Computed values

* Mg6S7Zn (space group R-3m): HSE06 computed smallest direct gap 3.333 eV
* CuAu-ordered Al0.5Ga0.5As: GFN1-xTB (tight binding) lowest optical phonon at the zone centre (negative if imaginary) 57.29 cm⁻¹
* C40 chromium disilicide, +3% uniaxial strain along [0001]: PBE volume 12.1 Å³/atom; vs lab value: unstrained CrSi2 (P6422): volume = 12.02 Å³/atom (diffraction)
* Co2Ni2RuSi10 (space group I4mm), at 12 GPa: GFN1-xTB (tight binding) volume 13.5 Å³/atom
* Ba2O9SrTi3 (space group Cmmm), at 4 GPa: r2SCAN mean electron effective mass 0.61 m_e
* CaHf2O6Sn (space group Amm2): LDA formation energy -3.29 eV/atom
* CaNiO6Si2 clinopyroxene: PBE+U largest spin moment on one atom 1.761 μB
* ordered WGe0.5Si1.5 (space group Cmmm): SevenNet-0 (machine-learned potential) (remark: without LO-TO splitting) highest zone-center phonon frequency 347 cm-1
* Ti2IrNi (space group Fm-3m): PBEsol density of states within about 0.2 eV of the Fermi level 0.979 states/eV per atom, mean Fermi velocity 3.166 10⁵ m/s
* Nd2O4Pd (space group I4/mmm): HSE06 net magnetic moment 0.86 μB/atom
* F4FeIn2 (space group I4/mmm): PBEsol volume 16.4 Å³/atom
* WNbSe2Te2 (space group P-6m2): r2SCAN+D3(BJ) density 8.093 g/cm³, mean distance to the nearest neighbour 2.666 Å, lattice constant a 3.451 Å, lattice constant c 13.73 Å, mean distance from the Nb site to its 6 nearest neighbours 2.769 Å
* ordered Hf0.25Zr0.75O2 (space group Cmmm), at 6 GPa: PBEsol volume 10.5 Å³/atom
* CoAg2Cu (space group Pmm2), at 6 GPa: LDA volume 13.2 Å³/atom
* vanadium(IV) oxide (space group I4/mmm): PBEsol computed band gap 0.00 eV; vs lab value: VO2 (P21/c): band gap = 0.7 eV (300 K)
* α-Cs3Sb2Cl9 (space group P321): PBEsol computed smallest direct gap 2.229 eV; vs lab value: Cs3Sb2Cl9 (orthorhombic beta phase, Pnma): optical gap = 2.86 eV (UV-vis absorption)
* Cu3Fe (space group Fm-3m): AM05 net magnetic moment 0.71 μB/atom
* V3Co (space group Pm-3n), +0.8% biaxial strain in the (001) plane: SevenNet-0 (machine-learned potential) volume 12.6 Å³/atom
* CuLiPd (space group Imma): PBEsol elastic Debye temperature 368.0 K
* Mo2N5Zr3 (space group R-3m): PBEsol density 8.108 g/cm³, mean distance to the nearest neighbour 2.212 Å, lattice constant a 3.168 Å, lattice constant c 37.87 Å, mean distance from the Zr site to its 6 nearest neighbours 2.242 Å
* ordered SnS0.5Se0.25Te0.25 (space group Pm), +1% biaxial strain in the (100) plane: rev-vdW-DF2 volume 28.0 Å³/atom
* magnesium sulphide (space group P3m1), +1% biaxial strain in the (0001) plane: r2SCAN static dielectric constant 6.4; vs lab value: unstrained MgS (rock salt, Fm-3m): static permittivity = 11
* Co4GeSi3 (space group Pmc21): PBEsol density of states within about 0.4 eV of the Fermi level 0.580 states/eV per atom
* SnS2 (space group P63/mmc): PBE+D3(BJ) energy relative to the P63mc structure 277.2 meV/atom